First-principles data

When InAs (F-43m) is measured, a = 6.06 Å (cubic) and the density is 5.67 g/cm³. GGA-PBEsol gives InAs a cell parameter a of 6.091 Å, a crystallographic density Dx of 5.577 g/cm³, an average nearest-neighbor distance of 2.638 Å and a shortest In nearest-neighbor distance of 2.638 Å. GGA-PBEsol predicts that SeMoS6 (space group P4/mmm) (at 4 GPa) has a cell parameter a of 4.609 Å, a cell parameter along the c axis of 9.278 Å, a crystallographic density Dx of 3.094 g/cm³, an average nearest-neighbor distance of 2.293 Å and an avg. NN distance at the Se site (6 neighbors) of 2.325 Å. GGA-PBE predicts that WZr2TiSi4 (space group Pm, No. 6) has an avg. NN distance at the W site (7 neighbors) of 2.629 Å. HSE gives PbRu2NbO6 (space group P4/mmm, No. 123) a largest on-site spin moment of 0.764 Bohr magnetons. GGA-PBEsol gives BaSrTi2O6 (space group P4mm, No. 99) (on the lattice of SrPbTi2O6) (remark: without LO-TO splitting) a highest optical phonon frequency at Γ of 783 1/cm. PBE0 predicts that Al4AsSb3 (space group R3m) (+2% biaxial strain in the (0001) plane) has a calculated Eg of 1.51 eV. In experiments on SiO2 (phase not stated), the formation enthalpy is -910.9 kJ/mol (298 K). r²SCAN gives SiO2 (space group C2) (remark: doubtful: it includes the strain energy of another functional's geometry) a heat of formation of -3.00 eV atom⁻¹. In the lab, CdO (Fm-3m) shows a volume of 12.94 Å³/atom (diffraction). LDA+U gives CdO (space group Fm-3m, No. 225) an atomic volume of 12.6 Å³/atom. PET-OMat-S (machine-learned potential) gives SbFeO3 (space group R3m, No. 160) an arithmetic mean of the Voigt and Reuss shear moduli of 22.21 GPa, a polycrystalline Young's modulus (Hill) of 60.67 GPa, a single-crystal elastic constant C11 of 171.9 GPa, a single-crystal elastic constant C12 of 81.34 GPa, a single-crystal elastic constant C13 of 21.53 GPa and a single-crystal elastic constant C33 of 118.5 GPa. GGA-PBE predicts that HfSiO4 (space group Ima2, No. 46) (+0.5% uniaxial strain along [100]) has a strain energy Es of 0.117 meV/atom and a uniaxial tensile stress (negative in compression) of 0.375 GPa. r²SCAN predicts that Cu2FeInF7 (space group Imma, No. 74) has a magnetic moment of 0.00 μ_B/atom. In the lab, HfZn2 (Fd-3m) shows a Debye temperature of 289 K (calorimetric, low-temperature thermal measurement). r²SCAN gives C15 HfZn2 (space group Fd-3m) a νH of 0.265, a polycrystalline longitudinal sound velocity of 4.478 km s⁻¹, a shear sound speed (polycrystalline) of 2.531 km s⁻¹ and a θD from the mean sound velocity of 332.0 K.